Calculated properties

paraelectric NbLiO3, +3% equibiaxial strain in (0001), other strain components zero by GGA-PBEsol -> calculated smallest direct gap 2.552 eV [lab value: unstrained NbLiO3 (R3c): smallest direct gap 3.8 eV (single crystal, optical absorption)]
α-HgS, -1.5% equibiaxial strain in (10-10) by PBEsol+D3(BJ) -> calculated smallest direct gap 0.673 eV [lab value: unstrained HgS (P3221): band gap 2.0 eV]